First-principles data

| crystal | space group | system | functional | remark | E_vac − E_VBM [eV] | experiment |
|---|---|---|---|---|---|---|
| MoSe2 | - | sheet | WC | - | 5.29 | - |
| zinc-blende GaAs | F-43m | (110) surface, 12.2 Å film | PBEsol | - | 4.88 | ionisation energy = 5.5 eV (zinc blende, single crystal, (110) face, cleaved in UHV) |
| InGa2P3 | Imm2 | (100) surface, 7.9 Å film | HSE06@PBE | - | 5.74 | - |
| Si | - | (111) slab, slab thickness 6.3 Å, H-passivated | PBEsol | - | 4.89 | - |
| ZnGeN2 | R3m, no. 160 | (11-20) slab, thickness t = 4.8 Å | HSE06 | - | 6.41 | - |
| WS2 | - | sheet | HSE06 | - | 6.13 | - |
| zinc-blende ZnS | F-43m | (110) surface, 7.7 Å film | r²SCAN | - | 6.37 | ionisation energy = 7.5 eV ((110) face, photoemission) |
| GaN | - | film with its surfaces parallel to the (001) planes, around 8 angstroms thick, outermost gallium swapped out for aluminum | PBEsol | - | 4.95 | - |
| InCl | - | film with its surfaces parallel to the (001) planes, around 9 angstroms thick, outermost indium swapped out for gold | r²SCAN | - | 6.57 | - |
| CdO | F-43m, no. 216 | (110) slab, thickness t = 5.4 Å | PBE | - | 5.49 | - |
| Al2NP | P3m1, no. 156 | (11-20) slab, thickness t = 6.9 Å | PBEsol | - | 5.31 | - |
| scheelite-type LuVO4 | I41/a | (001) surface, 11.0 Å film | r²SCAN | - | 7.75 | - |
| MoSSe | Cm | sheet, 1 layer | r²SCAN+D3(BJ) | - | 5.80 | - |
| AgP2SbSe6 | C2, no. 5 | two-dimensional structure, 2 ML | PBE | - | 5.34 | - |
| InP | - | (110) slab, thickness t = 8.3 Å | HSE06@PBE | - | 5.62 | ionisation energy = 5.69 eV ((110) face, photothreshold) |
| Co2SbAsS2 | P21, no. 4 | (001) slab, thickness t = 11.5 Å | PBE | - | 4.80 | - |
| ordered NbAs0.5P0.5 | Pc, no. 7 | (010) slab, thickness t = 14.3 Å | HSEsol | doubtful: the step to a band edge, which was taken from another method's bands, may not hold here | 4.09 | - |
| B1 PbS | - | (001) slab, thickness t = 9.0 Å | PBE | - | 4.47 | PbS (Fm-3m): ionisation energy = 5 eV (photoemission threshold) |
| In3P2Sb | Imm2 | (010) surface, 19.4 Å film | RPBE+D3 | - | 4.49 | - |
| SnBiSbTe4 | R3m, no. 160 | two-dimensional structure, 2 ML | rev-vdW-DF2 | doubtful | 4.96 | - |
| Sb4AsTe4Br | Cm, no. 8 | two-dimensional structure, number of layers: 1 | PBE+D3(BJ) | doubtful | 5.27 | - |
| ordered PtS0.25Se1.75 | - | Fe_Pt defect (site 1 of 3) in a sheet, 1/8 substitution | PBE | doubtful | 5.28 | - |
| BiSeI | Pnma | (010) surface, 4.2 Å film | RPBE | - | 5.90 | BiSeI (Pnma): ionisation energy = 6.3 eV (approximate; BiOI contamination observed on sample surface) |
| zinc-blende InSb | F-43m | (110) surface, 9.2 Å film | optB88-vdW | - | 4.58 | ionisation energy = 4.77 eV (single crystal, (110) face, 300 K, p-type, 5e14 cm-3, photoelectric emission) |
| ordered Hf0.5Zr0.5O2 | P21, no. 4 | (001) slab, thickness t = 15.6 Å | PBEsol | - | 4.53 | - |
| AlN | - | (11-20) slab, thickness t = 9.3 Å | r²SCAN | - | 6.08 | AlN (P63mc): ionisation energy = 9.5 eV (air-exposed epitaxial film, unchanged after sputter and anneal, synchrotron ARUPS) |
| Ga4Te2SeS | - | two-dimensional structure | HSE06+D3(BJ) | doubtful | 6.00 | - |
| ZnWO4 | C2/c, no. 15 | two-dimensional structure, number of layers: 1 | PBE | - | 7.65 | - |
| α-SnO | P4/nmm | sheet, 3 layers | LDA | - | 4.59 | SnO (P4/nmm): ionisation energy = 4.65 eV (film, p-type, measured in air, photoelectron spectroscopy in air) |
| Zn5Se3Te2 | Imm2 | (100) surface, 8.2 Å film | PBEsol | - | 5.48 | - |
| ScAlAs2 | R-3m, no. 166 | (11-20) slab, thickness t = 7.6 Å | optB86b-vdW | - | 4.46 | - |
| Pb2O3 | P21/c, no. 14 | (010) slab, thickness t = 5.8 Å | LDA | - | 5.86 | - |